DFT results

* defect chalcopyrite HgGa₂S₄ in I4̄, on the r2SCAN structure: G0W0 from r2SCAN theoretical band gap E_g 3.03 eV [experiment: band gap = 2.84 eV (single crystal, photoelectric measurements)]
* RhPb in P6/mmm: rVV10 average volume per atom 22.3 Å3/atom [experiment: volume = 20.61 Å³/atom (diffraction)]
* rutile SnO2 in P42/mnm, on the r2SCAN structure: QSGW theoretical lowest direct bandgap 4.62 eV [experiment: band gap = 3.7 eV (n-type)]
* RbPSe₆ in Pca2₁: r2SCAN0 theoretical band gap E_g 3.65 eV
* MgNi₃C in Pm3̄m: rVV10 average volume per atom 11.3 Å3/atom
* cubic VN: revTPSS elastic stiffness constant C33 588 GPa, elastic stiffness constant C44 119 GPa, elastic stiffness constant C66 119 GPa [experiment: VN (Fm-3m): C44 = 133 GPa (film, line-focus acoustic microscopy)]
* orthorhombic Ta₃N₅: revTPSS average volume per atom 12.8 Å3/atom [experiment: volume = 12.73 Å³/atom (diffraction)]
* orthorhombic BaBr2 in Pnma: r2SCAN+rVV10 heat of formation -2.56 eV/atom [experiment: formation enthalpy = -2.62 eV/atom (PbCl2 type)]
* RbClO₃ in R3m: vdW-DF3-opt2 (remark: without LO-TO splitting) highest phonon wavenumber at q = 0 (without LO–TO splitting) 880 cm⁻¹
* K2NiF4-type Ba₂ZrS₄: DFT (PBEsol) theoretical lowest direct bandgap 0.57 eV
* chalcopyrite CdGeAs₂ in I4̄2d: revPBE unit-cell parameter a 6.103 Å, length of lattice vector c 11.560 Å [experiment: a = 5.943, c = 11.217 Å (tetragonal)]
* Yb in Fm-3m: BLYP longitudinal velocity of sound 2.07 km/s, transverse sound speed c_T 1.23 km/s, Debye temp. 114 K [experiment: Yb (fcc, Fm-3m): longitudinal speed of sound = 1820 m/s; Yb (phase not stated): Debye temperature = 120 K (low temperature limit)]
* NdAlO3 in R-3c: hybrid DFT (HSE06) static dielectric constant 23.9 [experiment: static permittivity = 22.3 (perovskite, at microwave frequency)]
* double perovskite Cs₂TlAgBr₆: revPBE+D3 unit-cell parameter a 11.196 Å [experiment: a = 11.08 Å]
* rock-salt EuTe: r2SCAN+rVV10 unit-cell parameter a 6.507 Å [experiment: a = 6.598 Å (rock salt, bulk)]
* cubic perovskite KZnF₃: LAK bulk modulus B_0 88 GPa [experiment: bulk modulus = 79.97 GPa (cubic perovskite, 295 K, adiabatic, from single-crystal elastic constants, ultrasonic pulse)]
* NdPO₄ in P2₁/c: r2SCANh elastic stiffness constant C33 206 GPa, elastic stiffness constant C44 58.7 GPa, elastic stiffness constant C66 55.7 GPa
* cubic CaTiO₃ in Pm3̄m: vdW-DF-cx unit-cell parameter a 3.848 Å [experiment: a = 3.81 Å (E2_1 (perovskite type), listed as cubic, diffraction)]
* CdCl2-type CoCl₂: r2SCAN+rVV10 (remark: in its own antiferromagnetic order) total magnetic moment per atom 0.00 μB per atom
* alpha-Sn in Fd3̄m: hybrid DFT (HSE06) elastic stiffness constant C33 69.5 GPa, elastic stiffness constant C44 34.1 GPa, elastic stiffness constant C66 34.1 GPa [experiment: C44 = 36.2 GPa (semiconducting form)]
* chalcopyrite CuAlTe₂: r2SCANh average volume per atom 27.4 Å3/atom
* thenardite (Na₂SO₄) in Fddd: RPBE static dielectric constant 6.8 [experiment: static permittivity = 7.9 (298 K)]
* Ce₃Pd₃Bi₄ in I4̄3d: r2SCAN+D4 heat of formation -0.90 eV/atom
* Na₆Si₃OS₈ in P2₁/c: BLYP unit-cell parameter a 6.983 Å, unit-cell edge length b 14.730 Å, length of lattice vector c 17.983 Å, unit-cell angle β 110.20 °